DFT results

At the PBEsol level, trigonal Cs3Bi2Br9 (space group P-3m1) (+4.5% uniaxial strain along [1-100]) shows an a-axis lattice constant of 8.162 angstrom, a cell length c of 9.681 angstrom, a density ρ of 4.696 g/cm^3, an average nearest-neighbor distance of 3.022 angstrom, a shortest Cs–X distance (X in the first shell) of 3.824 angstrom and an average Poisson strain of -1.150 %. Experiment gives unstrained Cs3Bi2Br9 (P-3m1) a density of 4.65 g/cm³. Experiment gives unstrained Cs3Bi2Br9 (trigonal (I), P-3m1) a = 7.969, c = 9.858 Å (300 K, powder XRD).